Calculated properties

rhombohedral bismuth(III) selenide (R-3m)
functional: revPBE+D3
bulk modulus: 44 GPa
measured: bulk modulus 53 GPa (rhombohedral tetradymite, 300 K, high-pressure powder XRD)

diamond cubic silicon (Fd-3m)
functional: revPBE
bulk modulus: 86 GPa
measured: bulk modulus 98 GPa (diamond)

Bi4Si3O12 (I-43d)
functional: LAK
bulk modulus: 63 GPa

chrysoberyl (beryllium aluminum oxide)
functional: BLYP
bulk modulus: 206 GPa
measured: bulk modulus 242 GPa